DFT results

Formula	Space group	Case	Method	Result	experimental value
AlSb (aluminum antimonide)	F-43m, no. 216	-	PBE	unit-cell parameter a 6.232 Å; density ρ 4.082 g/cm³; mean NN distance 2.698 Å; shortest interatomic contact 2.698 Å	a = 6.136 Å (sphalerite, 298 K), density 4.26 g/cm³ (300 K)
RhRu<sub>2</sub>	C2/c, no. 15	-	LDA	unit-cell parameter a 8.014 Å; b-axis length 4.630 Å; c 5.012 Å; density ρ 12.90 g/cm³; mean NN distance 2.614 Å; β angle of the conventional unit cell 122.4 degrees	-
AgAl<sub>3</sub>	Pm-3m, no. 221	-	PBE	unit-cell parameter a 4.079 Å	-
In3GaAs3Bi	Amm2	Se substituting for As (next to 2 Ga and 2 In), 1 in 12	r2SCAN	unit-cell parameter a 4.385 Å; b-axis length 8.749 Å; c 12.43 Å; average bond length at the dopant site (4 nearest neighbors) 2.781 Å; volume change per atom 1.349 %	-
Rb2ZnNiCl6	P-3	Cs substituting for Rb, 1 in 6	r2SCAN	unit-cell parameter a 7.049 Å; c 5.958 Å; average bond length at the dopant site (12 nearest neighbors) 3.625 Å; volume change per atom 1.247 %	-
B<sub>2</sub>CoMn	Pmn2<sub>1</sub>, no. 31	-	PBE	unit-cell parameter a 3.022 Å; b-axis length 5.311 Å; c 4.011 Å; density ρ 6.992 g/cm³; mean NN distance 1.967 Å; shortest interatomic contact 1.819 Å	-
N<sub>2</sub>NbTi	P-6m2, no. 187	-	PBE	unit-cell parameter a 2.964 Å; c 5.354 Å	-
FeB-type TiSi	Pnma	Sc substituting for Ti, 12.5% Sc	PBE	unit-cell parameter a 6.629 Å; b-axis length 3.648 Å; c 5.054 Å; average bond length at the dopant site (7 nearest neighbors) 2.687 Å; volume change per atom 2.448 %	-
ordered Zr<sub>0.5</sub>Ti<sub>0.5</sub>O<sub>2</sub>	P2<sub>1</sub>, no. 4	-	r2SCAN	unit-cell parameter a 4.984 Å; b-axis length 5.069 Å; c 5.158 Å; density ρ 5.241 g/cm³; mean NN distance 1.992 Å; β angle of the conventional unit cell 99.11 degrees	Zr0.5Ti0.5O2 (orthorhombic, Pbcn): density 5.15 g/cm³ (theoretical density from unit cell)
Ag<sub>3</sub>Sb	Pmmn, no. 59	-	PBE	unit-cell parameter a 4.901 Å; b-axis length 6.033 Å; c 5.386 Å; density ρ 9.288 g/cm³; mean NN distance 2.981 Å; shortest interatomic contact 2.962 Å	a = 4.85, b = 5.99, c = 5.24 Å (diffraction, on the paper's own axes); Ag3Sb (dyscrasite): density 9.74 g/cm³ (natural mineral)
In3PAs2	Imm2	-	PBEsol	unit-cell parameter a 4.250 Å; b-axis length 12.75 Å; c 6.003 Å; density ρ 5.364 g/cm³; mean NN distance 2.574 Å; shortest interatomic contact 2.546 Å	-
MnV<sub>3</sub>	Cmmm, no. 65	-	PBE	unit-cell parameter a 2.928 Å; b-axis length 4.245 Å; c 8.143 Å; density ρ 6.819 g/cm³; mean NN distance 2.462 Å; shortest interatomic contact 2.423 Å	-
ordered CdS<sub>0.5</sub>Se<sub>0.5</sub>	Cm, no. 8	-	PBE	unit-cell parameter a 7.425 Å; b-axis length 4.287 Å; c 7.437 Å; density ρ 4.996 g/cm³; mean NN distance 2.598 Å; mean nearest-neighbour (NN) distance of cadmium for a coordination number of 4 2.628 Å	-
PbCaTi2O6	Pmm2	-	PBEsol	unit-cell parameter a 3.758 Å; b-axis length 7.596 Å	-
BiSb<sub>3</sub>SeTe<sub>5</sub>	Cm, no. 8	P<sub>Se</sub> center, 1-in-4 replacement	PBE+D3(BJ)	unit-cell parameter a 7.318 Å; b-axis length 4.225 Å; c 19.94 Å; average bond length at the dopant site (6 nearest neighbors) 2.885 Å; volume change per atom -1.605 %	-
ordered In<sub>0.5</sub>Ga<sub>0.5</sub>S<sub>0.5</sub>Se<sub>0.5</sub>	P-6m2, no. 187	Cd<sub>Ga</sub> center, 1-in-8 replacement	PBE+D3(BJ)	unit-cell parameter a 3.856 Å; c 15.93 Å; average bond length at the dopant site (4 nearest neighbors) 2.594 Å; volume change per atom 0.487 %	-